Calculated properties

| formula | space group | case | experiment | theory | V/N [Å3/atom] |
|---|---|---|---|---|---|
| RhBa4 | Cmce, no. 64 | - | - | DFT-r2SCAN | 52.8 |
| D022 Pd3Nb | I4/mmm, no. 139 | - | volume = 15.01 Å³/atom (diffraction) | DFT (LDA) | 14.6 |
| Y2Ba4O7 | P21/c, no. 14 | - | - | DFT-r2SCAN | 19.0 |
| rubidium ferrate | Pnma, no. 62 | - | - | DFT-r2SCAN | 18.2 |
| ZnYCsTe3 | Cmcm, no. 63 | - | volume = 35.46 Å³/atom (153 K, diffraction) | HSE06+D3 | 33.6 |
| GaInCuAgTe4 | I-4, no. 82 | - | - | DFT-r2SCAN | 30.5 |
| Al36FeTi36Zr35 | R-3m, no. 166 | non-spin-polarized | - | DFT-r2SCAN | 18.4 |
| Al3IrTi2 | P63/mmc, no. 194 | - | - | DFT-r2SCAN | 15.5 |
| Al3NiZr2 | R-3m, no. 166 | - | - | DFT-r2SCAN | 16.6 |
| triclinic nickel metavanadate | - | - | volume = 10.88 Å³/atom (diffraction) | DFT-HSE06 | 11.0 |
| ZnPdSr2 | Amm2, no. 38 | - | - | r2SCAN+rVV10 | 28.8 |
| AlFe14Si | P4/mmm, no. 123 | - | - | DFT-r2SCAN | 11.7 |
| AlCu2Pd5 | Pbam, no. 55 | - | - | DFT-r2SCAN | 13.9 |
| V12Ag11LiF72 | C2/m, no. 12 | - | - | DFT-r2SCAN | 14.8 |
| FeSc24Se23S24 | P1 | - | - | DFT-r2SCAN | 21.2 |
| Pd5ScSb | P4/mmm, no. 123 | - | - | DFT-r2SCAN | 17.1 |
| Cd4TeSeS2 | I-4 | - | - | r2SCAN+rVV10 | 28.0 |
| Ni2LaP2 | I4/mmm, no. 139 | - | volume = 15.47 Å³/atom (diffraction) | DFT-PBEsol | 14.9 |
| zinc telluride | F-43m, no. 216 | - | volume = 28.22 Å³/atom (diffraction) | DFT-r2SCAN | 28.6 |
| Ru3Hf5 | P4/mmm, no. 123 | - | - | DFT-r2SCAN | 18.0 |
| Mg15CaTe8S8 | C2, no. 5 | - | - | HSEsol | 27.6 |
| Zr5Sn3C | P63/mcm | - | volume = 19.82 Å³/atom (diffraction) | r2SCAN+rVV10 | 20.0 |
| Ga8SbP7 | F-43m | - | - | DFT-r2SCAN | 21.2 |
| Pt5Mg2Si3 | P4/mbm, no. 127 | - | - | r2SCAN+rVV10 | 15.3 |